compound	symmetry	theory	result	experiment
Ba₂Au₂SbAs	P6̄m2	DFT-HSE06	calculated band gap with spin-orbit coupling 0.00 eV	-
Li2Ge4O9	Pca21	DFT-r2SCAN	mean electron effective mass 0.43 m_e	-
MgRuIrO₆	P3̄1c	DFT-r2SCAN	plasma frequency 1.67 eV; rms Fermi velocity 1.62 ×10⁵ m/s; resistivity times mean free path 30.6 ×10⁻¹⁶ Ω m²; lowest plasma frequency 1.51 eV; highest plasma frequency 1.96 eV; resistivity times mean free path along best axis 22.9 ×10⁻¹⁶ Ω m²	-
VHI₄	C2/c	r2SCAN+U+rVV10	other spins edge below the valence band top 0.19 eV; other spins edge above the conduction band bottom 1.37 eV	-
CuAt₂O₆	P2₁	r2SCAN+U	nearest neighbours (Cu–O) 1.94 Å; nearest neighbours (At–O) 1.95 Å	-
Na₄EuGe₂S₆	C2	DFT-r2SCAN	net magnetic moment 0.5 μB/atom	-
Rh₂Ga₃	P3̄m1	DFT-r2SCAN	nearest neighbours (Rh–Ga) 2.50 Å	-
Ti₂Ni₂GeSb	I4̄2d	DFT-r2SCAN	electrons per atom (filled shells, Ge 4p) 3.3; band centre from the Fermi level (filled shells, Ge 4p) -3.86 eV; electrons per atom (filled shells, Sb 5s) 1.5; band centre from the Fermi level (filled shells, Sb 5s) -11.36 eV; electrons per atom (filled shells, Sb 5p) 3.8; band centre from the Fermi level (filled shells, Sb 5p) -4.75 eV	-
La₃Zn₂Sn	P3̄m1	DFT-r2SCAN	width of hyperbolic range 0.00 eV; mean interband ε2 from 800 to 2500 nm 37	-
Mg₂Pd₅Sb₂	P4/mmm	DFT-r2SCAN	volume 19 Å³/atom	-
La4Ru3C5	C2/m	DFT-r2SCAN	resistivity times mean free path along worst axis 118 ×10⁻¹⁶ Ω m²	-
GeSi₂As₃	C2/m	r2SCAN+rVV10	electron mass within layers 0.30 m_e; electron density of states mass 0.91 m_e; effective density of conduction states at 300 K 2.2e+19 per cm³; distance to the next conduction band 0.59 eV; hole mass 0.54 m_e; hole mass within layers 0.76 m_e	-
RbMg₄Mn₆O₁₅	Im3̄m	r2SCAN+U	site moments (Mn) 3.09 μB	-
LuRh3C	Pm-3m	DFT-r2SCAN	electrons per atom (filled shells, Lu 5d) 1.9; band centre from the Fermi level (filled shells, Lu 5d) -3.35 eV; electrons per atom (filled shells, Lu 4f) 14; band centre from the Fermi level (filled shells, Lu 4f) -4.71 eV; electrons per atom (filled shells, Rh 4d) 8.1; band centre from the Fermi level (filled shells, Rh 4d) -3.02 eV	-
La₂Cu₅Zn₁₂	R3̄m	DFT-r2SCAN	mean Bader charge (La) 1.41 e; mean Bader charge (Cu) -0.25 e; mean Bader charge (Zn) -0.13 e	-
Ca₃AuN	Pnma	DFT-r2SCAN	interband ε2 (3 eV) 6.6; interband ε2 (5 eV) 4.5	-
C13H11Cl2N2Sb	P21/m	r2SCAN+rVV10	formation energy -0.1 eV/atom	-
CdMnAl₄Se₈	P4̄	r2SCAN+rVV10	net magnetic moment 0.0 μB/atom	-
CsAu	Cmcm	r2SCAN + SOC	r2SCAN gap with the coupling 0.42 eV	CsAu (Pm-3m): optical gap 2.6 eV (optical absorption)
V₄MoRu₃	Pmmm	DFT-r2SCAN	bulk modulus 254 GPa	-
Bi₃Sb₂Te₂	C2/m	r2SCAN+rVV10	calculated band gap 0.0 eV	-
Y₃Pd₄Zn₂	C2/m	DFT-r2SCAN	interband ε2 (0.5 eV) 81; interband ε2 (0.75 eV) 46; interband ε2 (1 eV) 37; interband ε2 (1.25 eV) 30; interband ε2 (1.5 eV) 20; interband ε2 (2 eV) 12	-
ZrVSi₂O₇	C2	DFT-HSE06	sizes of the largest moments within atomic spheres (V) 2.27 μB	-
Rb₃Pm₃PaS₈	R3̄m	r2SCAN+rVV10	electrons per atom (filled shells, S 3p) 4.8; band centre from the valence band top (filled shells, S 3p) -3.43 eV	-